DFT results

- tetragonal KAu2As (space group P4/nmm): r2SCAN theoretical Eg 0.64 eV
- triclinic WOBr3 (tungsten oxytribromide) (space group P-1): HSE06 theoretical Eg 1.02 eV
- rhombohedral PbSeO3 (lead selenite) (space group R3m): HSE06 theoretical Eg 3.43 eV [expt.: PbSeO3 (P21/m): band gap = 3.17 eV]
- rhombohedral AgCrSe2 (silver chromium diselenide) (space group R3m): r²SCAN+rVV10 theoretical Eg 0.82 eV [expt.: band gap = 0.5 eV (ordered layered phase, single crystal, optical conductivity from reflectivity)]
- K2HfO3 (space group P63/mcm): HSE06 theoretical Eg 4.53 eV
- tetragonal Sb4O5 (space group I-4m2): HSE06 theoretical Eg 2.97 eV
- CsLi(NH2)2 (space group P6222): G0W0 with spin-orbit coupling theoretical Eg 5.22 eV
- BeCrO4 (space group I-4): HSE06 theoretical Eg 4.00 eV
- tetragonal ordered ScMg1.5Cd1.5 (space group P-4m2): r2SCAN theoretical Eg 0.00 eV
- trigonal TlSb(AsO4)2 (space group P-3): r2SCAN theoretical Eg 2.76 eV
- cubic Sr3MgP (space group Pm-3m): r2SCAN theoretical Eg 0.47 eV
- K2SO3 (space group P-3m1): HSE06 theoretical Eg 6.40 eV
- orthorhombic AuGaP4 (space group C2221): r2SCAN theoretical Eg 0.32 eV
- K2TiNiAs2 (space group P-4m2): HSE06 theoretical Eg 0.58 eV
- rhombohedral Ba3Ho4O9 (space group R-3c): HSE06 (remark: 4f levels left out) theoretical Eg 5.26 eV
- CsH (space group Cmcm): DD-RSH-CAM with spin-orbit coupling theoretical Eg 4.75 eV [expt.: CsH (Fm-3m): band gap = 4.4 eV (at zero pressure)]
- gamma-sodium tetrafluoroberyllate (space group Pnma): HSE06 theoretical Eg 9.14 eV
- orthorhombic Ac2TiGe2O9 (space group I222), start: r²SCAN: GW (G₀W₀@r²SCAN) theoretical Eg 3.80 eV
- Ag2AlBS4 (space group Pc): HSE06 theoretical Eg 3.49 eV
- tetragonal TbCoN2 (space group P4/mmm): r2SCAN (remark: 4f levels left out) theoretical Eg 0.00 eV
- orthorhombic Ga2S3 (gallium(III) sulfide) (space group Imm2): PBEsol theoretical Eg 1.37 eV [expt.: Ga2S3 (Cc): band gap = 3.2 eV]
- trigonal Cs6O2Te (space group P31m): HSE06 theoretical Eg 2.48 eV
- monoclinic (NO)(ClF2) (space group Cm): HSE06 theoretical Eg 2.78 eV
- rhombohedral MgGa2Te2S2 (space group R-3m): r²SCAN+rVV10 theoretical Eg 1.74 eV